o-HfO2 (Pca21) | r2SCAN | volume: 11.1 Å³ per atom [experiment: HfO2 (P21/c): volume 11.53 Å³/atom (diffraction)]
Mg2Cd2HgTe5 (Imm2) | PBEsol+D3 | volume: 32.7 Å³ per atom